First-principles data

TiScN2 (R-3m, rhombohedral) | r2SCAN meta-GGA | crystallographic density Dx 4.88 g cm⁻³ | formation energy with respect to competing phases -1 meV per atom | atomization energy per atom 6.63 eV/atom | density of states at the Fermi level 0.33 per eV per atom
SnIrU (P-62m, hexagonal) | r²SCAN+rVV10 | shear modulus 51 GPa | E 138 GPa
Al2Ca2Te2S3 (P-3m1, trigonal) | r2SCAN meta-GGA | K0 24 GPa
Na5CsTe3 (Cmcm, orthorhombic) | HSE06 hybrid DFT | calculated Eg 2.74 eV
Cr7Mg16N24S (Pm, monoclinic) | r2SCAN meta-GGA | crystallographic density Dx 3.34 g cm⁻³ | formation energy with respect to competing phases 61 meV per atom | atomization energy per atom 4.35 eV/atom
monoclinic V2O3 | r²SCAN+U+rVV10 | crystallographic density Dx 4.94 g cm⁻³ | formation energy with respect to competing phases -52 meV per atom [experiment: V2O3 (R-3c): density 4.87 g/cm³ (293 K)]
WVAsP (Pmn2_1, orthorhombic), (021) surface | r²SCAN+rVV10 | specific surface energy 2.11 J/m^2
BaYF5 (C2/c) | r2SCAN meta-GGA | total magnetic moment per atom 0.00 μB/atom
columbite Nb2MgO6 | DD-r²SCANH with spin-orbit coupling | calculated Eg 6.14 eV [experiment: optical gap 4.2 eV (single crystal, 15 K, optical absorption edge)]
Ni6Mo2P3 (Pmmn, orthorhombic) | r2SCAN meta-GGA | K0 239 GPa
CdZr2 (I4/mmm, tetragonal) | r2SCAN meta-GGA | volume per atom 22.2 Å³ per atom
Cu2MgSnS4 (I-42m), (001) surface | r²SCAN+rVV10 | specific surface energy 0.50 J/m^2
ScCuTe2 (C2/m, monoclinic) | r²SCAN+rVV10 | ΔEf -0.91 eV/atom
ordered GdGa0.125Al0.875O3 (P-1, triclinic) | r2SCAN meta-GGA | total magnetic moment per atom 0.00 μB/atom
ZrPbO4 (I4_1/a, tetragonal), neutral zirconium-site vacancy (VZr) | r2SCAN meta-GGA | vacancy-induced change in total magnetic moment 0.00 μB
ordered SiSe0.25S0.75 (P-1, triclinic) | r²SCAN+D4 | crystallographic density Dx 2.97 g cm⁻³ | formation energy with respect to competing phases 434 meV per atom
Sc2Se2S (C2/m, monoclinic) | r2SCAN meta-GGA | crystallographic density Dx 4.01 g cm⁻³ | formation energy with respect to competing phases 8 meV per atom | atomization energy per atom 5.25 eV/atom
SnRh5Sc2 (Pbam, orthorhombic) | r2SCAN meta-GGA | ΔEf -0.81 eV/atom
Ca2MgSi2O7 (P-421m) | HSE06 hybrid DFT | calculated Eg 6.28 eV [experiment: optical gap 7.0 eV (roughly, between 10 K and room temperature, from the excitation spectra of Eu²⁺)]
Pd5Se8 (F-43m, cubic) | r²SCAN+rVV10 | shear modulus 13 GPa | E 37 GPa
FeMn3 (P4/mmm, tetragonal) | r2SCAN meta-GGA | calculated Eg 0.00 eV
Zr5Sn3B (P63/mcm), (10-10) surface | RPBE | DFT-RPBE adsorption energy E_ads of H -0.65 eV
La3GaO (Pm-3m), (100) surface | r²SCAN+rVV10 | specific surface energy 1.01 J/m^2
Lu2SrO4 (Pnma, orthorhombic) | r2SCAN meta-GGA | E_form of the lowest-energy stoichiometric antisite pair 1.93 eV
Ga5CoLi (P4/mmm, tetragonal) | r2SCAN meta-GGA | volume per atom 15.1 Å³ per atom
Nb12InAl3 (Pmmm) | r2SCAN meta-GGA | E_surf for the lowest-energy termination of the most easily formed face 1.37 J/m^2 | Φ (lowest-energy face, lowest-energy termination) 4.39 eV
α-OsP4 (P21/c) | r²SCAN+rVV10 (remark: no self-trapped carrier was found) | stabilisation energy of the self-trapped hole relative to the delocalised hole 0.00 eV
Pb4AgRb3 (Pmmn, orthorhombic) | r2SCAN meta-GGA | K0 14 GPa
In5Cu2Ti4 (P2/m, monoclinic) | r2SCAN meta-GGA | total magnetic moment per atom 0.00 μB/atom
SnHf8Cr8Ag7S32 (Fmm2, orthorhombic), (110) surface | r2SCAN meta-GGA | specific surface energy 0.58 J/m^2
NiGeTeO6 (P-31c, trigonal) | HSE06 hybrid DFT | calculated smallest direct band-gap energy Eg,dir 4.65 eV | crystallographic density Dx 6.19 g cm⁻³ | formation energy with respect to competing phases 13 meV per atom
chalcopyrite CuBSe2 (I-42d, tetragonal), face: (0 0 1) | a learned potential, on slabs that it relaxed and DFT didn't | Wulff-averaged surface energy from slabs optimized by a machine learning interatomic potential without DFT relaxation 0.53 J/m^2 | Wulff area fraction of the main facet family from slabs relaxed with a machine-learning potential but not with DFT 50 % | flatness of the equilibrium crystal shape from slabs relaxed with a machine-learning potential rather than DFT 1 | elongation of the Wulff polyhedron based on surface slabs relaxed by a machine-learned force field instead of DFT 1.19 | equilibrium morphology sphericity (slabs optimised by ML potential, not by DFT) 0.90 | area fraction of {001} facets in the Wulff shape (MLIP-relaxed slabs, no DFT relaxation) 0.00 %